DFT results

Formula	Symmetry	Case	measured	Functional	Remark	Result
Ge4Se3S	P-1	-	-	strained cells' levels (r2SCAN, without spin-orbit coupling)	-	hole deformation potential Ξh 1.9 eV
Ta4BS5	C2/m, monoclinic	-	-	DFT (r2SCAN)	-	shear modulus μ 66 GPa; E-modulus 159 GPa
CsYZnTe3	Cmcm, orthorhombic	-	-	ensemble Monte Carlo (on r2SCAN's valleys corrected by HSE06)	with couplings borrowed from higher states	electron v_avg from x = 0 to 50 nm under an applied field of 100 kV/cm 1.05 10⁷ cm/s; electron drift velocity at 100 kV/cm 0.90 10⁷ cm/s
Mn2Cr3O12	P21/c, monoclinic	-	-	DFT (r2SCAN)	-	shear modulus μ 28 GPa; E-modulus 65 GPa
ZrTiC	Imma, orthorhombic	-	-	DFT-PBEsol	-	bulk modulus B 140 GPa
CdGa4As4S	R3m, rhombohedral	-	-	strained cells' levels (r2SCAN, without spin-orbit coupling)	-	hole deformation potential Ξh 2.8 eV
CuCo4InS8	F-43m, cubic	-	-	DFT (r2SCAN)	-	bulk modulus B 114 GPa
WSeS	P-3m1, trigonal	-	-	r2SCAN+rVV10	-	a-axis lattice thermal conductivity at room temperature (r2SCAN, phonon BTE) 80.74 W/(m·K); BTE-calculated b-direction phonon thermal conductivity κph at room temperature in r2SCAN 80.74 W/(m·K); lattice thermal conductivity κL in the c direction at room temperature from the phonon BTE with the r2SCAN functional 1.94 W/(m·K); mean free path above which phonons carry half of the heat at room temperature (Boltzmann transport, r²SCAN) 198.7 nm; lattice contribution to the thermal conductivity at room temperature (directional average, single isotope per element, r2SCAN + BTE) 58.88 W/(m·K); fractional four-phonon contribution to the inverse lifetime of heat-carrying phonons at room temperature from Boltzmann transport theory at the r2SCAN level 2.6 %
RuP4	C2221, orthorhombic	-	-	DFT (r2SCAN)	-	bulk modulus B 158 GPa
MgNi3P2(001)	C2/m, monoclinic	spin-unpolarized	-	DFT (r2SCAN)	-	specific surface energy 1.4 J/m^2
Mg3TeO6	R-3, rhombohedral	-	-	DFT (r2SCAN)	-	a-axis lattice thermal conductivity at room temperature (r2SCAN, phonon BTE) 8.39 W/(m·K); BTE-calculated b-direction phonon thermal conductivity κph at room temperature in r2SCAN 8.39 W/(m·K); lattice thermal conductivity κL in the c direction at room temperature from the phonon BTE with the r2SCAN functional 8.41 W/(m·K); mean free path above which phonons carry half of the heat at room temperature (Boltzmann transport, r²SCAN) 44.5 nm; lattice contribution to the thermal conductivity at room temperature (directional average, single isotope per element, r2SCAN + BTE) 8.50 W/(m·K); fractional four-phonon contribution to the inverse lifetime of heat-carrying phonons at room temperature from Boltzmann transport theory at the r2SCAN level 4.9 %
Mg2SCl2	P-3m1, trigonal	-	-	DFT (r2SCAN)	-	shear modulus μ 14 GPa; E-modulus 36 GPa
Li4YGe2	P42/mnm, tetragonal	-	-	DFT (r2SCAN)	-	average volume per atom 18 A^3/atom
hexagonal diamond Si	P63/mmc	-	Si (Fd-3m): cohesive energy = 450 kJ/mol (enthalpy of sublimation); Si (cubic, Fd-3m): density = 2.33 g/cm³ (298 K)	DFT (r2SCAN)	-	mass per unit volume 2.32 g/cm³; energy relative to competing phases 13 meV atom⁻¹; crystal binding energy relative to isolated atoms 4.66 eV per atom
ScTe2	P-3m1, trigonal	-	-	r2SCAN+rVV10	-	magnetic moment 0.0 μ_B/atom
LaIr5	P6/mmm, hexagonal	-	-	optB86b-vdW	-	heat of formation -0.3 eV per atom
Pb2ZrTiO6	I4mm, tetragonal	-	PbZr0.5Ti0.5O3 (perovskite, P4mm): electronic permittivity = 5.64 (film, spectroscopic ellipsometry)	r2SCANh	-	high-frequency dielectric constant 5.67; lowest optical phonon frequency ω_opt(Γ) -14 cm-1; highest zone-centre phonon wavenumber with the longitudinal-optical (LO) correction 824 cm-1
Na8Ag3	R-3m, rhombohedral	-	-	r2SCAN+rVV10	-	hyperbolic bandwidth 0.00 eV; C* 2; lightness L* 94; a* -1; colour coordinate b* 2; lowest principal plasma energy 4.65 eV
LiZnGaSe3	Cm, monoclinic	-	-	r2SCAN+rVV10 with independent particles and HSE06's gap, where absorption reaches 1 per μm	-	optical absorption edge taken at α = 1 μm⁻¹ 2.68 eV
SrMgIn2	Pnma	(210) surface	-	r2SCAN+rVV10	-	specific surface energy 0.8 J/m^2
Ta4W3Ru	Pmmm, orthorhombic	-	-	DFT (r2SCAN)	-	mass per unit volume 17.30 g/cm³; energy relative to competing phases 4 meV atom⁻¹; crystal binding energy relative to isolated atoms 7.98 eV per atom; N(EF) 0.40 per eV per atom
LiCaP(210)	Pnma, orthorhombic	-	-	r2SCAN+U	-	VBM depth below vacuum 4.3 eV
Li2Co3NbO8	P63mc, hexagonal	-	-	hybrid DFT (HSE06)	-	highest Γ-point phonon frequency without LO–TO splitting (HSE06) 867 cm-1; IR intensity of the strongest mode (HSE06) 2580 km/mol per formula unit; volume-normalised total infrared band strength at the HSE06 level 87.58 km/mol per Å³; relative contribution of the most intense peak to the total infrared intensity at the HSE06 level 23 %; strongest IR-active phonon frequency from the HSE06 hybrid functional 588 cm-1
PtZnGe	Pnma	-	-	DFT (r2SCAN)	-	mass per unit volume 11.35 g/cm³; energy relative to competing phases 129 meV atom⁻¹; crystal binding energy relative to isolated atoms 3.98 eV per atom; N(EF) 0.34 per eV per atom